First-principles data

Nb<sub>3</sub>TaVN<sub>5</sub> (space group Cm, No. 8), -1% biaxial strain in the (001) plane
functional: GGA-PBEsol
remark: doubtful: the average over energy may be far from the value at the Fermi level itself, and can even change the other way
average DOS within approximately ±0.2 eV of the Fermi level: 0.145 states/eV per atom

ordered CdS<sub>0.25</sub>Se<sub>0.25</sub>Te<sub>0.5</sub> (space group Fmm2, No. 42)
functional: PET-OMat-S (machine-learned potential)
atomic volume: 32.0 Å³ per atom

SrZn<sub>3</sub>Ga (space group I4mm, No. 107), -0.75% biaxial strain in the (110) plane
functional: GGA-PBEsol
atomic volume: 19.4 Å³ per atom

TiFeCoAl (space group F-43m, No. 216)
functional: MACE-MPA-0 (machine-learned potential)
ΔE<sub>f</sub>: -0.54 eV per atom

elemental bromine (Br) (space group C2/m, No. 12), at 2 GPa
functional: HISS
calculated minimum vertical band gap: 1.591 eV

ThNI, sheet
functional: GGA-PBEsol
electron affinity: 3.30 eV

ScGaCl<sub>6</sub> (space group C2, No. 5)
functional: GGA-PBEsol
harmonic average of the effective mass of holes over crystal directions: 1.775 mₑ

Sr<sub>2</sub>FeAsO<sub>6</sub> (space group I4/m, No. 87), spins ferromagnetic
functional: GGA-PBEsol
remark: doubtful: the gap is so narrow that the bands may be inverted
CBM effective mass: 0.59 mₑ

Na2CO3 (space group P63/mmc), -1% biaxial strain in the (0001) plane
functional: r²SCAN
atomic volume: 11.9 Å³ per atom
measured: unstrained Na2CO3 (C2/m): volume 11.39 Å³/atom (110 K, diffraction)

CoNiPt<sub>2</sub> (space group P-1, No. 2)
functional: HSEsol
average DOS within approximately ±0.2 eV of the Fermi level: 0.266 states/eV per atom
spin polarization around the Fermi energy: -10.40 %
maximum local spin moment: 2.306 Bohr magnetons

Ti2BAs (space group Cmcm)
functional: r²SCAN
ΔE<sub>f</sub>: -0.82 eV per atom

BaLiZnAl (space group R3m, No. 160)
functional: GGA-PBEsol
ΔE<sub>f</sub>: -0.19 eV per atom

Pd5In (space group Cmmm)
functional: GGA-PBEsol
average DOS within approximately ±0.2 eV of the Fermi level: 0.916 states/eV per atom

V<sub>5</sub>Ir (space group Cmmm, No. 65), at 6 GPa
functional: GGA-PBEsol
atomic volume: 12.7 Å³ per atom

MnB2 (space group P6/mmm), +1.2% uniaxial strain along [0001]
functional: LDA
total magnetic moment per atom: 0.00 μB/atom
measured: unstrained MnB2 (AlB2 type, P6/mmm): saturation moment per atom 0.0833 μB (bulk magnetic measurements)

CsKTeSe (space group P3m1), -1.2% uniaxial strain along [11-20]
functional: LDA
atomic volume: 39.5 Å³ per atom

ordered KZr<sub>0.5</sub>Ti<sub>0.5</sub>O<sub>3</sub> (space group Cm, No. 8), -0.8% uniaxial strain along [100]
functional: r²SCAN
remark: doubtful
harmonic average of the effective mass of holes over crystal directions: 4.703 mₑ

Mg4SnSiO8 (space group P3m1), +2% uniaxial strain along [1-100], other dimensions held
functional: GGA-PBEsol
calculated minimum vertical band gap: 2.907 eV

BaCd<sub>3</sub>O<sub>4</sub> (space group Cmmm, No. 65)
functional: PET-OMat-S (machine-learned potential)
lowest Γ-point phonon frequency excluding acoustic modes (imaginary reported as negative): -47.82 1/cm

Mg2HgO3 (space group P2/m)
functional: r²SCAN
atomic volume: 11.3 Å³ per atom

MgPt4Ga3 (space group R-3m), at 8 GPa
functional: r²SCAN
calculated energy band gap: 0.00 eV

YAg<sub>7</sub>O<sub>12</sub> (space group Im-3, No. 204)
functional: r²SCAN
density ρ: 7.213 g/cm3
average nearest-neighbor distance: 2.085 Å
unit-cell parameter a: 7.814 Å
average distance from the Y site to its 12 nearest neighbors: 2.651 Å

ordered Ta<sub>2</sub>Se<sub>0.25</sub>S<sub>0.75</sub> (space group I4mm, No. 107)
functional: BEEF-vdW
average DOS within approximately ±0.4 eV of the Fermi level: 0.588 states/eV per atom

Zr4HfAlN6 (space group C2/m), +0.5% biaxial strain in the (001) plane
functional: r²SCAN
longest Zr bond length in the first coordination shell: 2.522 Å
ε<sub>⊥</sub> (normal to the (001) plane): -0.315 %